DFT results

Fe7Cu (Fm-3m, #225) was studied in DFT (PBEsol) (remark: doubtful), where its V/N equals 11 Å^3/atom.
HfTiSi2C4 (P3m1, #156) was studied in DFT (r2SCAN), where its V/N equals 12 Å^3/atom.
Within HSE06+D3, C18H10Cl2O2S2 (P-1, #2) (+1.5% uniaxial strain along [100]) is found to have a lattice constant a of 4.001 Å, a lattice constant b of 8.842 Å, a unit-cell parameter c of 11.14 Å, a density of 1.668 g/cc, a ⟨dNN⟩ of 1.264 Å and a smallest first-neighbour distance of oxygen of 1.224 Å. Experimentally, C18H10Cl2O2S2 (P-1) has a = 3.861, b = 8.825, c = 11.232 Å (single crystal, 130 K, single-crystal X-ray diffraction, on the paper's own axes).
Ti2RuNi2Pt5 (P4/mmm) was studied in PET-OMat-S (machine-learned potential), where its frequency of the lowest Γ-point optical mode (negative values denote imaginary frequencies) equals 42.45 cm⁻¹.
Hf2NiSi2 (C2/m) was studied in DFT (PBEsol), where its θD^el equals 395.9 K.
Within DFT (PBEsol), Mo3Ir2NiSi3 (P3m1, #156) (remark: without LO-TO splitting) is found to have a highest Γ-point phonon frequency of 360 cm⁻¹.
BaLuCuS2Se (Cmcm, #63) (on the lattice of BaLaCuS2Se) was studied in vdW-DF2, where its hole conductivity effective mass (directional harmonic mean) equals 0.657 mₑ.
Within DFT (PBEsol), TmCuGe (P63mc, #186) (+1.2% uniaxial strain along [11-20]) is found to have a spin polarization around the Fermi energy of -85.27 %, a highest spin magnetic moment among all atomic sites of 1.458 Bohr magnetons and a uniaxial normal stress (compression negative) of 1.540 GPa.
Within DFT (PBEsol), Mg2Pb3Se4Te (Imm2, #44) is found to have a formation energy from the elements of -0.6 eV atom⁻¹.
Within rVV10, InSb3STe5 (Cm) is found to have a V/N of 32 Å^3/atom.
Sr2Ga2Bi (Cmmm, #65) (+2% biaxial strain in the (001) plane) was studied in HSEsol+SOC, where its calculated energy gap equals 0.0 eV.
Within DFT (PBEsol), PdCo2Sn4 (R-3m, #166) is found to have a formation energy from the elements of -0.2 eV atom⁻¹.
CuCoS2 (P63/mmc, #194) was studied in DFT (PBEsol), where its lattice constant a equals 3.314 Å, its unit-cell parameter c equals 13.05 Å, its density equals 4.991 g/cc and its ⟨dNN⟩ equals 2.158 Å.
Within hybrid DFT (HSE06), AuSnBi (Cm, #8) is found to have an electronic DOS in a window of about ±0.2 eV centered on the Fermi energy of 0.252 states/eV per atom and a Fermi-surface average of vF of 8.314 10⁵ m/s.
Sb3GaS4Te2 (Cm, #8) was studied in DFT (r2SCAN), where its V/N equals 34 Å^3/atom.
Within DFT-LDA, Mn2S3 (R-3c, #167) (at 4.5 GPa) is found to have an electronic DOS in a window of about ±0.2 eV centered on the Fermi energy of 0.696 states/eV per atom and a highest spin magnetic moment among all atomic sites of 1.755 Bohr magnetons.
LuAg7O12 (Im-3, #204) was studied in OFR2, where its calculated energy gap equals 0.0 eV.
Within hybrid DFT (HSE06), Mg2OS (I-42d, #122) is found to have a calculated energy gap of 3.7 eV.
dehydroxylated pyrophyllite (Al2Si4O11) was studied in DFT-LDA, where its calculated Eg (direct) equals 4.579 eV.
Ca2Pt2Li (Immm, #71) was studied in DFT (PBEsol), where its frequency of the lowest Γ-point optical mode (negative values denote imaginary frequencies) equals 88.67 cm⁻¹.
KLiTlBi (R3m, #160) was studied in DFT (r2SCAN), where its elastic tensor component C33 equals 18.56 GPa, its elastic tensor component C44 equals 6.77 GPa, its VRH Poisson's ratio equals 0.287, its longitudinal wave velocity of the polycrystalline aggregate equals 2.210 km s⁻¹, its shear sound speed (polycrystalline) equals 1.208 km s⁻¹ and its θD^el equals 124.2 K.
Within AM05, Au6SnBi (Pmm2, #25) (remark: doubtful: it includes the strain energy of another functional's geometry) is found to have a formation energy from the elements of 0.0 eV atom⁻¹.
Within DFT (r2SCAN), Al6N2P3As (Cm, #8) is found to have a hole conductivity effective mass (directional harmonic mean) of 0.381 mₑ.
CF5NS2 (P-1, #2) was studied in HSE06+BSE, where its EB of the lowest-lying direct exciton equals 3.622 eV.